{"compound": "orthorhombic Al1 La1 N2", "space_group": "No. 19", "method": "DFT-r2SCAN", "cell volume per atom [Å³ per atom]": 14.7}
{"compound": "monoclinic O7 Si2 Tl2", "space_group": "No. 12", "method": "DFT-r2SCAN", "cell volume per atom [Å³ per atom]": 12.8}
{"compound": "monoclinic lutetium tungstate", "space_group": "No. 15", "method": "r2SCANh", "cell volume per atom [Å³ per atom]": 12.9}
{"compound": "orthorhombic Al1 Ge1 Pt2 Si1 Zn1", "space_group": "No. 62", "method": "DFT-r2SCAN", "cell volume per atom [Å³ per atom]": 16.8}
{"compound": "hexagonal K1 S2 Ta1", "space_group": "No. 194", "method": "DFT-r2SCAN", "cell volume per atom [Å³ per atom]": 19.8}
{"compound": "monoclinic Fe2 Pt1 Se9", "space_group": "No. 4", "method": "DFT-r2SCAN", "cell volume per atom [Å³ per atom]": 20.4}
{"compound": "hexagonal GST", "method": "r2SCAN+D4", "cell volume per atom [Å³ per atom]": 30.7}
{"compound": "Bi6CdTe4", "space_group": "P-3m1", "method": "r2SCAN+rVV10", "cell volume per atom [Å³ per atom]": 34.2}
{"compound": "monoclinic B12 Sc5 Ta2", "space_group": "No. 10", "method": "DFT-r2SCAN", "cell volume per atom [Å³ per atom]": 10.3}
{"compound": "Sc3Zr2N5", "space_group": "R-3m", "method": "DFT-r2SCAN", "cell volume per atom [Å³ per atom]": 11.6}
{"compound": "CaPb3Te4", "space_group": "Pm-3m", "method": "r2SCAN+rVV10", "cell volume per atom [Å³ per atom]": 33.8}
{"compound": "Li8Cu16GaSi7", "space_group": "Fm-3m", "method": "DFT-r2SCAN", "cell volume per atom [Å³ per atom]": 11.7}
{"compound": "KInSe", "space_group": "Pmn21", "method": "r2SCAN+rVV10", "cell volume per atom [Å³ per atom]": 33.6}
{"compound": "hexagonal Cd1 In1", "space_group": "No. 194", "method": "r2SCAN+rVV10", "cell volume per atom [Å³ per atom]": 25.6}
{"compound": "Ho2O2(SO4)", "space_group": "C2/c", "method": "DFT-r2SCAN", "cell volume per atom [Å³ per atom]": 11.5}
{"compound": "orthorhombic bismuth pyrotitanate", "space_group": "No. 19", "method": "r2SCAN+U", "cell volume per atom [Å³ per atom]": 13.0}
{"compound": "Ni3CuP8", "space_group": "C2/m", "method": "DFT-r2SCAN", "cell volume per atom [Å³ per atom]": 14.1}
{"compound": "rhombohedral titanium diselenide", "space_group": "No. 166", "method": "r2SCAN+D4", "cell volume per atom [Å³ per atom]": 24.5, "lab value": "TiSe2 (P-3m1): volume 21.80 Å³/atom (diffraction)"}
{"compound": "orthorhombic Cr1 Ir2 O12 V3", "space_group": "No. 44", "method": "r2SCAN+U", "cell volume per atom [Å³ per atom]": 12.1}
{"compound": "rhombohedral Lu6 O12 W1", "space_group": "No. 148", "method": "DFT-HSE06", "cell volume per atom [Å³ per atom]": 12.9}
{"compound": "Al4GeO8", "space_group": "C2/m", "method": "DFT-r2SCAN", "cell volume per atom [Å³ per atom]": 9.9}
{"compound": "cubic silver phosphide", "space_group": "No. 220", "system": "no spin", "method": "r2SCAN+rVV10", "cell volume per atom [Å³ per atom]": 18.2}
{"compound": "trigonal Ca3 In2 O4", "space_group": "No. 164", "method": "DFT-r2SCAN", "cell volume per atom [Å³ per atom]": 16.5}
{"compound": "rhombohedral Cs1 K1 Sb1", "space_group": "No. 166", "method": "r2SCAN+rVV10", "cell volume per atom [Å³ per atom]": 45.0}
{"compound": "trigonal Al1 Ga2 In1 S4", "space_group": "No. 156", "method": "DFT-r2SCAN", "cell volume per atom [Å³ per atom]": 23.7}
{"compound": "cubic Hf1 Pt1 Sb1", "space_group": "No. 216", "method": "r2SCAN+rVV10", "cell volume per atom [Å³ per atom]": 21.6}
{"compound": "K2ThS3", "space_group": "C2/m", "method": "r2SCAN+rVV10", "cell volume per atom [Å³ per atom]": 28.6}
{"compound": "rhombohedral Pt1 Te1", "space_group": "No. 166", "method": "DFT-r2SCAN", "cell volume per atom [Å³ per atom]": 23.8, "lab value": "volume 22.65 Å³/atom (diffraction)"}
{"compound": "LiYTi2O6", "space_group": "Pmc21", "method": "DFT-r2SCAN", "cell volume per atom [Å³ per atom]": 10.8}
{"compound": "orthorhombic silver aluminium selenide", "space_group": "No. 19", "method": "r2SCAN+rVV10", "cell volume per atom [Å³ per atom]": 24.4, "lab value": "AgAlSe2 (I-42d): volume 23.83 Å³/atom (diffraction)"}
{"compound": "cubic phosphorus trifluoride", "space_group": "No. 220", "method": "HSE06+D3", "cell volume per atom [Å³ per atom]": 19.1}
{"compound": "rhombohedral Bi2 F4 S1", "space_group": "No. 166", "method": "HSE06+D3", "cell volume per atom [Å³ per atom]": 14.6}